crystal; symmetry; method; remark; formation energy per atom [eV per atom]; experiment
SrTeH2F4; P-1; r2SCAN; -; -1.77; -
orthorhombic SrNbO3; -; r2SCAN; -; -3.10; -
Sn3Pb3O8; Pm; r2SCAN; -; -1.16; -
CeSiO4; I41/amd; TM; doubtful: it includes the strain energy of another functional's geometry; -3.20; formation enthalpy = -1972 kJ/mol (powder, 298 K, oxide melt solution calorimetry)
TaNb7; I4/mmm; HSE06; doubtful: it includes the strain energy of another functional's geometry; 0.00; -
MgCo2B2; I4/mmm; HSE06; doubtful: it includes the strain energy of another functional's geometry; -0.07; -
Cu4PdO8; F-43m; PBEsol; -; -0.23; -
Ga2Te2Se; Cc; PET-OMat-S+D3(BJ) (machine-learned potential); -; -0.37; -